Zr3Si5C6Ge2 (space group #156) by DFT-HSE06 -> electronic DOS in a window of about ±0.4 eV centered on the Fermi energy 0.159 states/eV per atom
HfZr7C4P (space group R3m) by DFT-PBEsol -> atomic volume 16.8 Å^3/atom
Nb4GaS8 (space group #216), under 2 GPa by GFN1-xTB (tight binding) -> atomic volume 17.2 Å^3/atom [experiment: Nb4GaS8 (F-43m) at ambient pressure: volume = 19.14 Å³/atom (293 K, diffraction)]
Au3Sn (space group Fm-3m) by DFT-r2SCAN -> electronic DOS in a window of about ±0.2 eV centered on the Fermi energy 0.193 states/eV per atom
InCuTiCl6 (space group P312) by DFT-HSE06 -> calculated VBM–CBM gap 0.96 eV
TiZrPtS6 (space group #156) by r2SCAN+D3(BJ) (remark: doubtful: it includes the strain energy of another functional's geometry) -> formation energy from the elements -1.31 eV atom⁻¹
Zn2Cd3SeTe4 (space group #8) by DFT-PBEsol -> atomic volume 30.1 Å^3/atom
monoclinic benzene (C6H6) (space group #14), under 2 GPa by r2SCAN+D3(BJ) -> effective mass of electrons 1.14 m₀
wurtzite InAs (space group #186) by PET-OMat-S (machine-learned potential) -> atomic volume 29.7 Å^3/atom [experiment: InAs (F-43m): volume = 27.79 Å³/atom (diffraction)]
Cu2CdSiTe4 (space group #42) by mBJ -> optical absorption threshold at 10 per micron 1.768 eV, reflectance (589 nm) 29.61 %, index of refraction at 589 nm 3.116, extinction coefficient κ (λ = 589 nm) 0.874, index of refraction at 193 nm 1.861, extinction coefficient κ (λ = 193 nm) 1.981
CaTa7O9 (space group P4/mmm), on the lattice of BaTa7O9 by DFT-PBEsol -> C33 352.7 GPa, C44 66.39 GPa, Poisson's ratio ν_H in the Hill approximation 0.273, longitudinal acoustic velocity (polycrystalline average) 5.694 km s⁻¹, polycrystalline shear wave velocity 3.180 km s⁻¹, Θ_D (elastic) 452.4 K
Li2HgGeS3Se (space group #9) by DFT-r2SCAN (remark: doubtful) -> m_h* (harmonic average over directions) 0.519 m₀
Au2Ge (space group Fm-3m) by DFT-HSE06 -> calculated VBM–CBM gap 0.00 eV
Rb3RhH6 (space group #225) by DFT-r2SCAN -> atomic volume 16.4 Å^3/atom
SiGe10C3 (space group #44) by DFT-r2SCAN -> formation energy from the elements 0.61 eV atom⁻¹
Ta4W2Mo3 (space group #164) by WC -> electronic DOS in a window of about ±0.2 eV centered on the Fermi energy 0.601 states/eV per atom
PbCdSe2 (space group P3m1) by rSCAN -> calculated VBM–CBM gap 1.19 eV
CS2 (space group #62) by r2SCAN+D3(BJ) -> m_h* (harmonic average over directions) 1.603 m₀
SiCl3 (space group #148), +1.5% [1-100]/[11-20] shear strain by r2SCAN+D3(BJ) -> strain energy E_s 0.142 meV/atom, τ_shear 0.102 GPa
SrMoAsO2 (space group #123) by DFT-r2SCAN -> formation energy from the elements -1.57 eV atom⁻¹
BiCsSe2 (space group R-3m) by DFT-HSE06 -> calculated VBM–CBM gap 1.58 eV
MgLa2ZrO6 (space group R-3), +1.5% biaxial strain in the (0001) plane by DFT-PBEsol -> m_h* (harmonic average over directions) 1.102 m₀, median photon energy hν for optical transitions 7.946 eV, strain energy E_s 5.913 meV/atom, average in-plane normal stress (+ tensile, − compressive) 5.076 GPa
Ag2GeSTe2 (space group #36), +0.8% axial strain in the [100] direction by DFT-HSE06 -> calculated VBM–CBM gap 0.69 eV
LiBa2CuAs2 (space group P-6m2) by PBEsol0 -> atomic volume 25.2 Å^3/atom
Mn2Co21B6 (space group #225), biaxially strained by +1.5% in the (001) plane by DFT-PBEsol -> net magnetic moment μ 0.89 μ_B/atom
TaNb2VO10 (space group Cm), at 6 GPa by PET-OMAD-S+D3(BJ) (machine-learned potential) -> atomic volume 11.6 Å^3/atom
NbMo2Se4Te2 (space group P-6m2), -0.8% uniaxial strain along [11-20] by r2SCAN+D3(BJ) -> average strain perpendicular to the loading direction 0.239 %
HfPt8 (space group #139) by vdW-DF-cx -> electronic DOS in a window of about ±0.2 eV centered on the Fermi energy 0.928 states/eV per atom
AlSn2TaO6 (space group #225) by DFT-HSE06 (remark: doubtful) -> extinction coefficient κ (λ = 589 nm) 0.000
FePt2Ni (space group #123) by WC -> net magnetic moment μ 1.20 μ_B/atom
InGaPAs (space group Pmm2), +1.6% biaxial strain in the (001) plane by DFT-PBEsol (remark: doubtful: the gap is so narrow that the bands may be inverted) -> effective mass of electrons 0.02 m₀
MgCdScN (space group R3m) by DFT-PBEsol -> compression modulus 72 GPa